Calculated properties

rhombohedral AlSiS [R-3m]
functional: AFQMC on cohesion (with the RPA's size correction)
AFQMC cohesive energy: 4.51 eV/atom
fraction of the cohesive energy due to electron correlation: 34.6 %

triclinic MnAl₃(011) surface [P-1]
functional: r²SCAN
E_vac − EF: 4.23 eV

GdPdZn [P-62m], (11-20) surface
functional: r²SCAN
surface energy γ: 1.21 J/m2

cubic Sc₃TiO₆ [Ia-3]
functional: r²SCAN
bulk modulus B: 187 GPa

Magnéli phase V₄O₇
functional: r2SCAN+U+rVV10
total magnetic moment per atom: 0.55 μB per atom

trigonal Al₂SiTe [P-3m1]
functional: r²SCAN
E_form: -0.18 eV/atom

tetragonal Mn₂Fe₃Al₄ [I4/mmm], spin-unpolarized
functional: r²SCAN
theoretical density: 6.21 g/cc
cohesive energy: 3.92 eV/atom
total DOS at the Fermi energy: 1.082 per eV per atom

orthorhombic MnSeO₄ [Cmcm]
functional: r2SCAN+U
shear modulus μ: 32 GPa
elastic modulus (E): 82 GPa

tetragonal Ta₄Fe₄Si₇(110) surface [I4/mmm]
functional: r²SCAN
surface energy γ: 2.22 J/m2

ScNbO4 [I41/a]
functional: HSE
theoretical minimum direct band gap: 5.23 eV
expt.: ScNbO4 (monoclinic wolframite-type, P2/c): band gap 4.8 eV (powder, UV-vis diffuse reflectance)

tetragonal Sc₅Te₄ [I4/m], spin-unpolarized
functional: r²SCAN
E_form: -1.14 eV/atom

monoclinic CuVO₃ [C2/c]
functional: r2SCAN+rVV10
volume: 11.7 Å3/atom

cubic MoRu₄Ga₃ [Im-3m]
functional: r²SCAN
bulk modulus B: 248 GPa

tetragonal Ca₅Ni₃(112) surface [I4/mcm], spin-unpolarized
functional: r²SCAN
E_vac − EF: 2.71 eV

monoclinic CuBSeS(20-1) surface [Cc]
functional: r²SCAN
surface energy γ: 0.32 J/m2

cubic antiperovskite Ca₃GeO [Pm-3m]
functional: r²SCAN
total magnetic moment per atom: 0.00 μB per atom

chalcopyrite MgSiP₂
functional: DFT-LDA
total magnetic moment per atom: 0.00 μB per atom

CaMgF4 [Cmc21]
functional: r²SCAN
E_form: -3.98 eV/atom

rhombohedral Sr₄IrO₆ [R-3c]
functional: r²SCAN
theoretical density: 6.51 g/cc
decomposition energy ΔEd (compound minus competing phases): -22 meV/atom
cohesive energy: 5.35 eV/atom

rhombohedral FeCo₃Ge(0001) surface [R3m]
functional: r²SCAN
surface energy γ: 1.90 J/m2

spinel ZnIn2O4 [Fd-3m]
functional: HSE
theoretical minimum direct band gap: 2.99 eV
theoretical density: 6.71 g/cc
decomposition energy ΔEd (compound minus competing phases): 29 meV/atom

orthorhombic PbZrO₄ [P2₁2₁2]
functional: r2SCANh
theoretical minimum direct band gap: 2.79 eV
theoretical density: 7.88 g/cc
decomposition energy ΔEd (compound minus competing phases): 35 meV/atom

orthorhombic TiVO₄ [C222₁]
functional: HSE
theoretical minimum direct band gap: 2.21 eV
theoretical density: 4.05 g/cc
decomposition energy ΔEd (compound minus competing phases): 29 meV/atom

orthorhombic BiInO₄ [Cmmm]
functional: r2SCANh
theoretical minimum direct band gap: 0.69 eV
theoretical density: 8.15 g/cc
decomposition energy ΔEd (compound minus competing phases): 31 meV/atom